formula	space group	case	method	remark	result	experiment
C6H9GaF3NO	P2_1/c	-	r²SCAN+D3(BJ)	doubtful	hole effective mass (harmonic mean over directions) 3.637 m0	-
PbSiP2	I-42d	-	PET-OMat-S (machine-learned potential)	-	V/N 23.2 Å³ per atom	-
HfSnO4	Cmmm	-	hybrid DFT (HSE06)	-	a-axis lattice constant 6.760 Å; cell length b 6.809 Å; unit-cell parameter c 3.190 Å; mass per unit volume 8.169 g/cc; mean nearest-neighbor separation 2.067 Å	-
MgZrZn	P4/nmm	-	DFT-PBEsol	-	V/N 19.1 Å³ per atom	-
Ta6WPd	I4/mmm	-	hybrid DFT (HSE06)	-	frequency of the lowest Γ-point optical mode (negative values denote imaginary frequencies) 115.6 1/cm	-
GeS2-II	-	-	DFT-PBEsol	-	V/N 23.4 Å³ per atom	volume = 22.88 Å³/atom (diffraction)
TiMo7	Cmmm	-3% biaxial strain in the (100) plane	DFT (r2SCAN)	-	a-axis lattice constant 3.228 Å; cell length b 4.365 Å; unit-cell parameter c 17.20 Å; mass per unit volume 9.859 g/cc; mean nearest-neighbor separation 2.686 Å; shortest Mo–X distance (X in the first shell) 2.680 Å	-
V2MoSe6	P-6m2	-	r²SCAN+rVV10	-	net magnetization 0.22 μB/atom	-